DFT (LDA) run on orthorhombic TiFe2Si3 in Cmmm finished: ΔHf = -0.4 eV atom⁻¹
DFT (LDA) run on cubic Pb3MgO in Pm-3m finished: K0 = 61 GPa
DFT (r2SCAN) run on cubic KBaP in F-43m, -2.4% (110) biaxial strain (remark: doubtful) finished: harmonic mean of the directional hole effective masses = 1.319 mₑ
SCAN run on tetragonal V2Pt3 in I4/mmm finished: near-Fermi-level density of states (DOS, window half-width ≈ 0.2 eV) = 0.614 states/eV per atom
AM05 run on tetragonal NbRhAl5 in P4/mmm finished: computed E_gap = 0.0 eV
rVV10 run on monoclinic HfPd2Se6 in C2/m, -1% (010) biaxial strain finished: cell volume per atom = 24 Å³/atom
DFT (PBEsol) run on cubic TaIrCo4 in F-43m, +1.5% (001) biaxial strain finished: mass density = 13.98 g/cc, average distance from each atom to its closest neighbor = 2.445 angstrom, smallest first-neighbour distance of cobalt = 2.315 angstrom, maximum first-shell Co–neighbour separation r_max = 2.372 angstrom, strain perpendicular to the (001) plane = -1.350 %
HSE12 run on rhombohedral NaScTe2 in R-3m finished: cell volume per atom = 29 Å³/atom
MACE-MPA-0 (machine-learned potential) run on BaPbZr2O6 in Amm2 finished: wavenumber of the lowest-lying optical phonon at the Brillouin zone centre (negative if imaginary) = -37.04 cm-1
DFT (r2SCAN) run on trigonal InAlPBi in P3m1 finished: c44 = 21.61 GPa, Poisson's ratio (Voigt–Reuss–Hill average) = 0.282, polycrystalline longitudinal elastic wave velocity vl = 4.056 km/s, vt (polycrystal) = 2.236 km/s, Debye temperature ΘD from the average sound velocity = 242.3 K
SevenNet-0 (machine-learned potential) run on Cs2Ca2AsSb in P4mm (remark: doubtful: it relaxed to a cell whose proportions differ from the given one's by over 8%) finished: cell volume per atom = 42 Å³/atom
M11 run on monoclinic Mg2Zn4Se5Te in Cm, +1% (100) biaxial strain finished: computed E_gap = 7.0 eV
rVV10+SOC run on BaGe2 in P6/mmm, on the lattice of BaSi2 finished: near-Fermi-level density of states (DOS, window half-width ≈ 0.2 eV) = 0.576 states/eV per atom, mean magnitude of the group velocity on the Fermi surface = 5.306 10⁵ m/s
MS-B86bl run on orthorhombic MgTi2O4 in Cmcm, -3% (001) biaxial strain finished: computed E_gap = 0.0 eV
DFT (r2SCAN) run on MAX-phase V2GaC, +2.4% (10-10) biaxial strain finished: unit cell dimension c = 13.09 angstrom, mass density = 6.252 g/cc, average distance from each atom to its closest neighbor = 2.188 angstrom, smallest first-neighbour distance of vanadium = 2.004 angstrom, maximum first-shell V–neighbour separation r_max = 2.034 angstrom, strain perpendicular to the (10-10) plane = -1.301 %; vs measured: unstrained V2GaC (MAX phase, P63/mmc): a = 2.93, c = 12.84 Å; unstrained V2GaC (P63/mmc): density 6.39 g/cm³ (theoretical density from lattice parameters)
hybrid DFT (HSE06) run on IrCo3 in Imm2, +0.8% biaxial strain in the (001) plane finished: net magnetization = 1.7 μ_B/atom
DFT (r2SCAN) run on Mo4Ru5Ag in C2/m finished: near-Fermi-level density of states (DOS, window half-width ≈ 0.2 eV) = 0.679 states/eV per atom
SevenNet-0 (machine-learned potential) run on orthorhombic Mg3Pt3Zn2 in Immm finished: K0 = 118 GPa
DFT (r2SCAN) run on tetragonal Zn7CuO8 in P4/mmm finished: a-axis lattice constant = 4.274 angstrom, unit cell dimension c = 8.466 angstrom, mass density = 6.971 g/cc, average distance from each atom to its closest neighbor = 2.109 angstrom, smallest first-neighbour distance of copper = 2.092 angstrom, maximum first-shell Cu–neighbour separation r_max = 2.137 angstrom
DFT (PBEsol) run on Al3B4N7 in R3m, +1% uniaxial strain along [11-20] finished: me* = 0.42 mₑ
DFT (r2SCAN) run on cubic Rb2HgF6 in Fm-3m, +1.6% [001] uniaxial strain finished: mass density = 5.053 g/cc, average distance from each atom to its closest neighbor = 2.298 angstrom, smallest first-neighbour distance of mercury = 2.079 angstrom, maximum first-shell Hg–neighbour separation r_max = 2.123 angstrom, ⟨ε⊥⟩ = -0.820 %
r²SCAN+rVV10 run on rhombohedral MoPd3 in R-3m finished: cell volume per atom = 15 Å³/atom
DFT (r2SCAN) run on BiSb3SeTe5, sheet, +4% uniaxial strain in its plane, at right angles to a shortest lattice vector finished: resulting in-plane strain in the transverse direction = -0.734 %
vdW-DF3-opt1 run on CO2 in Pbcn, at 2 GPa finished: cell volume per atom = 12 Å³/atom; vs measured: CO2 (Pa-3) at ambient pressure: volume 14.82 Å³/atom (150 K, diffraction)